Computed values

When an arsenic atom occupying a sulfur lattice site in a sheet of Hf2SSe3 (25% As doping) is calculated with r2SCAN, the vertical distance between the top and bottom atoms is 3.220 Å, the mean dopant-site bond length (CN = 3) is 2.639 Å and the relative change in area per atom is -0.432 %.
When the (110) surface of IrNiO4 (space group I41md) (6.6 Å film) is calculated with LDA, the total magnetic moment per atom is 0.00 μB per atom.
We ran PBEsol on the (11-20) facet of Co3NiAl3 (space group R3m, rhombohedral) (6.6 Å thin film) and found that its surface energy σ is 1.89 J/m^2.
When a phosphorus atom occupying an oxygen lattice site in BaBi2O6 (space group P-31m, trigonal) (1 out of 18) is calculated with HSE06, the calculated largest gap near EF is 0.990 eV and the calculated energy separation between the highest filled and lowest empty states is 0.000 eV. Measurements on undoped BaBi2O6 (P-31m) find a band gap of 2.6 eV (powder, 295 K, diffuse reflectance).
When BaMgIn2Ga2 (space group P-3m1, trigonal) is calculated with HSE12s (remark: doubtful: it includes the strain energy of another functional's geometry), the mixing enthalpy with respect to P6/mmm BaMgGa4 and P6/mmm BaMgIn4 is 20.97 meV/atom.
When a neutral missing tantalum atom in FeTa2S6 (space group C2/m, monoclinic) (27-site supercell) is calculated with r2SCAN+rVV10, the electronic density of states near the Fermi level (within about 0.4 eV) is 0.195 states/eV per atom, the spin polarization near the Fermi level is -25.18 %, the net spin magnetic moment per cell is 7.004 μB and the maximum local spin moment is 2.454 μB.
When NbWTe4 (space group Cm) is calculated with rev-vdW-DF2, the formation energy from the elements is -0.24 eV atom⁻¹.
We ran r2SCAN on a neutral missing zinc atom in Cd3ZnSTe3 (space group Amm2, orthorhombic) (32-atom supercell, referenced to the pure elements) and found that its defect formation enthalpy ΔHf is 2.02 eV.
We ran MEAM (force field) on Pt5Al (space group P4/mmm, tetragonal) (remark: without LO-TO splitting) and found that its maximum zone-center phonon frequency (no LO-TO splitting) is 394 1/cm.
We ran r2SCAN+rVV10 on the (110) facet of ZrRhAs (space group F-43m, cubic) (6.4 Å thin film) and found that its WF is 3.93 eV.
When GeGa2O4 (space group Ama2, orthorhombic) is calculated with SOGGA, the calculated largest gap near EF is 3.263 eV and the calculated energy separation between the highest filled and lowest empty states is 3.263 eV.
When Sn2PbTeO4Br2 (space group Amm2, orthorhombic) is calculated with MS0, the harmonic average of the effective mass of holes over crystal directions is 1.381 mₑ.